Computed values

According to r2SCAN, a neutral Co antisite on the Ni site (next to 2 Co, 6 Fe and 4 Ni) in Fe₂CoNi₃ (Cmmm) (36-site supercell, all Δμ = 0 relative to the elemental phases) has a defect formation enthalpy ΔH_f of 0.2 eV.
According to HSE06, CsTiO₆I (P312) has a unit-cell parameter a of 5.174 Å and a c-axis length of 6.799 Å.
At the MACE-MPA-0 (machine-learned potential) level, neutral O in an interstitial position in SrPt₃Si₂ (P6₃/mmc) (36-site supercell, all Δμ = 0 relative to the elemental phases) shows a defect formation enthalpy ΔH_f of -3.7 eV.
At the LDA (VWN) level, a 2D form of W₂ReS₅Se (Cm) (thickness of 2 layers) shows a density of states within about 0.2 eV of the Fermi energy of 0.442 states/eV per atom.
According to HSE06, Sc₇TaAg₄Zn₄ (I4/mmm) (middle dopant–dopant configuration) (remark: doubtful: it includes the strain energy of another functional's geometry) has a pair interaction energy (negative = attractive) of -0.291 eV.
According to PBEsol, vanadium substituting for Si in monoclinic Cu₂SiS₃ (site fraction 1/6) has a substitutional energy of -0.3 eV.
At the TM level, Y substituting for La (14-fold site) in La₃Ir₂ (R3̄) (site fraction 1/18) shows a density of states within about 0.4 eV of the Fermi energy of 0.792 states/eV per atom.
At the WC level, a (11-20) film of RbPdF6 (about 8 Å thick (on the ordered crystal's own axes), with Br for the outermost F) shows a vacuum work function of 6.1 eV.
According to LDA, a neutral S vacancy in KCNS (Pbcm) (32-atom cell, from the pure elements) (remark: doubtful: it includes the strain energy of another functional's geometry) has a defect formation enthalpy ΔH_f of 1.9 eV.
At the HISS level, Na substituting for Ag in Ag₃AsO₄ (R3c) (site fraction 1/12) shows a calculated widest band gap in the vicinity of the Fermi level of 2.388 eV and a calculated HOMO-LUMO energy gap ΔE_HL of 2.388 eV. As measured, undoped Ag3AsO4 (P-43n) has a band gap of 1.6 eV (powder).
At the HSE06 level, a neutral vacant W site in Ta₅W₂ (R3̄m) (periodic cell with 28 atoms) shows a density of states within about 0.4 eV of the Fermi energy of 0.765 states/eV per atom.
At the PBEsol level, the (101) surface of Pt4AgCu5 (P4/mmm) (10.8 Å film) shows a density of states within about 0.2 eV of the Fermi energy of 0.759 states/eV per atom.